First-principles data

When cubic TiBaO3 [No. 221] is calculated with DFT (PBEsol), the average volume per atom is 13 Å^3/atom. Measurements on it find a volume of 13.14 Å³/atom (298 K, diffraction).